{"compound": "VS3", "space_group": "Cmcm", "method": "rVV10", "remark": "not the ground state; doubtful: a missing or small moment may come from starting with too little spin, or none", "mean density of states in a window of roughly ±0.2 eV centred on EF [states/eV per atom]": 0.630}
{"compound": "2H-CuAlO2", "space_group": "P63/mmc", "system": "+0.8% uniaxial strain along [11-20]", "method": "DFT-PBEsol", "remark": "doubtful", "harmonic average of the effective mass of holes over crystal directions [m_e]": 7.079, "experimental value": "unstrained CuAlO2 (delafossite 3R, R-3m): hole mass 0.6 m_e (single crystal, in the basal plane, 300 K, ARPES)"}
{"compound": "Ba₃SrTi₄O₁₀", "space_group": "I4/mmm, tetragonal", "method": "MACE-MPA-0 (machine-learned potential)", "Hill-averaged shear modulus GH [GPa]": 60.23, "E_VRH [GPa]": 153.7, "elastic stiffness constant C11 [GPa]": 258.7, "elastic stiffness constant C12 [GPa]": 74.56, "elastic stiffness constant C13 [GPa]": 69.41, "elastic stiffness constant C33 [GPa]": 135.6}
{"compound": "NiCo₆Ge", "space_group": "P-6m2, hexagonal", "method": "DFT (LDA)", "elastic stiffness constant C13 [GPa]": 157.1, "elastic stiffness constant C33 [GPa]": 442.1, "elastic stiffness constant C44 [GPa]": 85.41, "maximum site-projected spin moment [μ_B]": 1.351, "magnetocrystalline anisotropy energy (MAE, easy axis positive) [meV atom⁻¹]": -0.001, "E_MCA/V (easy axis positive) [MJ/m³]": -0.019}
{"compound": "C₁₂H₁₆NiO₂S₈", "space_group": "P-1, triclinic", "method": "HSE06+D3(BJ)", "volume per atom [Å^3/atom]": 12.0, "experimental value": "volume 12.35 Å³/atom (150 K, diffraction)"}
{"compound": "iron digermanide", "space_group": "P4₂/mnm, tetragonal", "method": "DFT (LDA)", "ΔEf [eV atom⁻¹]": -0.16}
{"compound": "C3H12AlN", "space_group": "R3m", "system": "on the lattice of C3H12GaN", "method": "M06", "calculated direct band gap [eV]": 7.325}
{"compound": "SrCaFeGeO₆", "space_group": "P4₂/mmc, tetragonal", "method": "DFT-PBEsol", "remark": "doubtful", "spin polarisation near the Fermi level [%]": -33.15}
{"compound": "AuVF₆", "space_group": "R-3, rhombohedral", "system": "uniaxially strained by +3% along [0001]", "method": "DFT (r2SCAN)", "volume per atom [Å^3/atom]": 13.8}
{"compound": "HfWS₂Te₂", "space_group": "P3m1, trigonal", "method": "r²SCAN+rVV10", "ΔEf [eV atom⁻¹]": -0.77}
{"compound": "La₂Au₆Tl", "space_group": "P-3m1, trigonal", "method": "vdW-DF3-opt2", "mean density of states in a window of roughly ±0.2 eV centred on EF [states/eV per atom]": 0.452}
{"compound": "Ge₇C", "space_group": "P-43m, cubic", "method": "SCAN", "remark": "doubtful: it includes the strain energy of another functional's geometry", "ΔEf [eV atom⁻¹]": 0.31}
{"compound": "GaAs₅Se₆Te₃", "space_group": "P3m1, trigonal", "system": "+3% biaxial strain parallel to (0001), zero out-of-plane strain", "method": "GW (G₀W₀@HSE06)", "remark": "doubtful: the result may have an error that comes from the set-up or the analysis", "calculated band gap [eV]": 0.72}
{"compound": "Heusler-type trimanganese silicide", "system": "biaxially strained by +0.5% in the (001) plane", "method": "DFT-PBEsol", "remark": "doubtful", "density [g/cm3]": 7.399, "average nearest-neighbour interatomic distance [Å]": 2.414, "shortest Si nearest-neighbour distance [Å]": 2.414, "d_max from Si to its first coordination shell [Å]": 2.414, "lattice strain perpendicular to the (001) planes [%]": -0.548, "experimental value": "unstrained Mn3Si (low temperature form, Fm-3m): density 6.71 g/cm³ (pycnometry)"}
{"compound": "ReTiSe₄", "space_group": "Cmmm, orthorhombic", "method": "DFT (r2SCAN)", "lattice parameter a [Å]": 8.552, "lattice constant b [Å]": 8.741, "cell parameter along the c axis [Å]": 3.474, "density [g/cm3]": 7.034, "average nearest-neighbour interatomic distance [Å]": 2.481}
{"compound": "Sr₂FeAsO₆", "space_group": "I4/m, tetragonal", "system": "ferromagnetic (110) planes stacked antiferromagnetically", "method": "hybrid DFT (HSE06)", "calculated band gap [eV]": 3.25}